Calculated properties

At the HSE06 level, tetragonal Ca3Mn2O7 (remark: not the ground state) shows a computed band gap of 1.1 eV. In the lab, Ca3Mn2O7 (Cmc21) shows a band gap of 1.29 eV (polycrystal, 295 K, diffuse reflectance).
At the rev-vdW-DF2 level, GeSb6S10 in R-3m shows a computed band gap of 0.3 eV.